Calculated properties

PET-OMat-S (machine-learned potential) predicts that PtPd2NiSi4 [Pm] (remark: without LO-TO splitting) has a highest Γ-point phonon frequency of 395 cm^-1.
PET-OMAD-S (machine-learned potential) predicts that NbMo₃ [R3̄m] has a lowest zone-center optical phonon frequency (negative if imaginary) of 161.8 cm^-1.
PBE gives K₄ZnP₂ [R3̄m] a density ρ of 1.925 g/cc, a mean NN distance of 2.852 Å, a lattice parameter along the a axis of 5.675 Å, a cell parameter along the c axis of 26.32 Å and a mean Zn-site bond distance (CN = 2) of 2.223 Å. Experimentally, it has a = 5.664, c = 26.101 Å (diffraction).
Stillinger-Weber (force field) gives 15R-zinc sulfide (initial space group R3m, form 2) a cell volume per atom of 19.7 Å^3/atom. Measurements on it find a volume of 19.85 Å³/atom (15-layer polytype, diffraction).
Stillinger-Weber (force field) gives a sheet of WMoSe4 (+2.4% uniaxial strain along a shortest lattice vector, other dimensions held) a strain energy of 6.477 meV atom⁻¹ and a uniaxial membrane stress (negative in compression) of 2.719 N/m.
r2SCAN gives Zn₆Te₅O [P31m] a direction-averaged hole mass mh (harmonic mean) of 0.250 m₀.
PBE predicts that Na₂F [P3̄m1] (remark: doubtful: the cell isn't fully relaxed) has a calculated bandgap energy of 0.00 eV.
r²SCAN+SOC gives NbW₃S₈ [P6₃/mmc] (remark: doubtful: it includes the strain energy of another functional's geometry) an E − E(Pmm2 ordering) of -6.490 meV atom⁻¹.
LDA gives trigonal tellurium (pressure: 0.5 GPa) a cell volume per atom of 31.7 Å^3/atom. Experimentally, Te (P3121) at ambient pressure has a volume of 34.00 Å³/atom (diffraction).
PBE gives Au4Cu2Pd3In3 [P3m1] a DOS within ~0.4 eV of EF of 0.467 states/eV per atom.
PBEsol gives CsCl-type LiHg [Pm3̄m] (+1.5% axial strain in the [110] direction) a cell volume per atom of 17.6 Å^3/atom. Experimentally, unstrained LiHg (Pm-3m) has a volume of 17.76 Å³/atom (diffraction).
LDA predicts that MoPtS₃Se [Pm] has a magnetic moment of 0.00 μB per atom.
PBE predicts that Ni₉Pt₂Pd [P4/mmm] has a cell volume per atom of 12.2 Å^3/atom.
GFN1-xTB (tight binding) gives GeSi₅N₈ [Pm] (under +2.25% shear between [001] and [010]) a direction-averaged hole mass mh (harmonic mean) of 1.850 m₀, a strain energy of 1.162 meV atom⁻¹ and a shearing stress (τ) of 1.431 GPa.
PBEsol gives CrTi2HfN4 [Pmmm] a lattice parameter along the a axis of 3.026 Å, a lattice constant b of 4.295 Å, a cell parameter along the c axis of 5.955 Å, a density ρ of 8.202 g/cc, a mean NN distance of 2.084 Å and a shortest Ti nearest-neighbour distance of 2.061 Å.
PBE+D3 predicts that AlSb [F-43m] (+3% biaxial strain in the (001) plane, other dimensions held) has a strain energy of 18.67 meV atom⁻¹ and an average in-plane stress (tensile positive) of 3.160 GPa.
PET-OMAD-S (machine-learned potential) gives ScAlN₂ [P4/mmm] a cell volume per atom of 9.9 Å^3/atom.
r2SCAN predicts that ZnTlScO4 [R3m] has a CBM effective mass of 0.26 m₀.
PBE predicts that MnFe₃ [Pmm2] has a formation energy of 0.04 eV atom⁻¹.
PBE gives MnP-type platinum silicide (under biaxial strain of +2% in the (001) plane, other dimensions fixed) a DOS within ~0.2 eV of EF of 0.251 states/eV per atom, a strain energy of 13.51 meV atom⁻¹ and an average in-plane stress (tensile positive) of 6.677 GPa.
WC gives P₄As [I4/mmm] a DOS within ~0.2 eV of EF of 0.375 states/eV per atom.
PET-MAD-S 1.6 (machine-learned potential) predicts that Ca₃AsBr₃ [Pm3̄m] has a cell volume per atom of 29.7 Å^3/atom.
GW (G0W0 from PBE) predicts that HfZr2TiO8 [I-42m] (+1.6% uniaxial strain along [001]) has a calculated direct gap Eg,dir of 5.388 eV.
PBEsol predicts that Te₂SiO₆ [P2₁/c] has a formation energy of -1.68 eV atom⁻¹.